Computed values

TiHf$_3$C$_2$S$_2$ in P$\bar{3}$m1, no. 164, P$\bar{3}$m1 ordering, 20% unlike pairs by TASK → N(E) within ~0.4 eV of E$_F$ 0.222 states/eV per atom
BiInAgCo in Pmn2$_1$, no. 31, uniaxial [100] strain of -1.5% by PBEsol → cell volume per atom 19.8 Å³/atom
WZ indium arsenide by PBEsol → elastic stiffness c44 20.94 GPa, polycrystalline Poisson's ratio ν (Hill average) 0.301, Vickers hardness (empirical model) 3.840 GPa, v$_L$ (polycrystal) 4.004 km s⁻¹, transverse wave speed c$_T$ in a polycrystalline solid 2.135 km s⁻¹, θ$_D$ from elastic constants 233.2 K [experiment: InAs (F-43m): Poisson's ratio 0.3, Knoop hardness 330 kgf/mm² (298 K), longitudinal speed of sound 4.2 km/s, transverse speed of sound 2.35 km/s, Debye temperature 249 K (bulk value)]
GaCuBeSe$_3$ in Cc, no. 9 by PBE0 → calculated min. direct gap 2.784 eV
Al$_2$Ga$_2$NAs$_3$ in P3m1, no. 156 by r²SCAN → E$_f$ -0.41 eV atom⁻¹
delta-Al$_3$Pd$_2$ in P$\bar{3}$m1, no. 164, uniaxial [1$\bar{1}$00] strain of -2% by r²SCAN → average transverse strain 0.553 %
FeNiB2 in Imma by MACE-MPA-0 (machine-learned potential) → E$_f$ -0.27 eV atom⁻¹
Sc2O3 in R3m by LDA → cell volume per atom 11.7 Å³/atom [experiment: Sc2O3 (Ia-3): volume 11.92 Å³/atom (diffraction)]
NaCs$_3$Te$_4$ in Immm, no. 71, uniaxially strained by +1.6% along [001], zero transverse strain by B1WC → calculated min. direct gap 1.675 eV
CBrN in P4/nmm, no. 129, at 1 GPa by DD-PBE0 → calculated min. direct gap 8.643 eV
Co3Cu in Pmmn by EAM (force field) → B$_0$ 172 GPa
GaZr$_6$N in R$\bar{3}$, no. 148 by MACE-MPA-0 (machine-learned potential) → E$_f$ -0.58 eV atom⁻¹
Al$_4$Mn in I4/m, no. 87 by r²SCAN (remark: doubtful; without LO-TO splitting) → top zone-centre optical mode 366 cm-1
BiIn$_3$Cu$_2$ in Fmm2, no. 42 by BEEF-vdW → cell volume per atom 22.5 Å³/atom
InNiAuAg in P3m1, no. 156 by r2SCAN-L → cell volume per atom 17.4 Å³/atom
BeSiN2 in Pca21 by PET-OMAD-S (machine-learned potential) → cell volume per atom 8.5 Å³/atom [experiment: BeSiN2 (Pna21): volume 8.36 Å³/atom (diffraction)]
Sc5IrIn4 in P4/mmm, +1% biaxial strain in the (001) plane by HSE06 → calculated bandgap 0.00 eV
MoCrN$_2$ in P4/mmm, no. 123, at 6 GPa by LDA → N(E) within ~0.2 eV of E$_F$ 0.756 states/eV per atom, Fermi-surface average of v$_F$ 3.815 10⁵ m/s, spin polarization near the Fermi level 11.62 %, largest local spin magnetic moment μ$_{spin}$ 1.872 μB
CuAg$_2$FrTe$_2$ in C2/m, no. 12, in the unit cell of FrAg$_2$CuSe$_2$ by GAM → θ$_D$ from elastic constants 121.9 K
CdNaAsO$_4$ in I$\bar{4}$, no. 82 by SevenNet-0 (machine-learned potential) → G$_{VRH}$ 14.21 GPa, Young's modulus E in the Hill approximation 37.43 GPa, elastic stiffness c11 49.29 GPa, elastic stiffness c12 27.97 GPa, elastic stiffness c13 27.09 GPa, elastic stiffness c33 45.02 GPa
YCaSe$_2$ in R$\bar{3}$m, no. 166, (0001) in-plane biaxial strain of +1.5% by r²SCAN → strain perpendicular to the (0001) plane -1.305 %
C$_{26}$H$_{18}$N$_4$Ni in Cmc2$_1$, no. 36 by HSE06 → calculated bandgap 2.23 eV
InBi4Se7 in P-3m1 by GFN1-xTB (tight binding) → elastic stiffness c44 18.27 GPa, polycrystalline Poisson's ratio ν (Hill average) 0.343
CoI3 in C2/m, -0.8% uniaxial strain along [010] by LDA (remark: doubtful) → conduction-band effective mass 0.97 m_0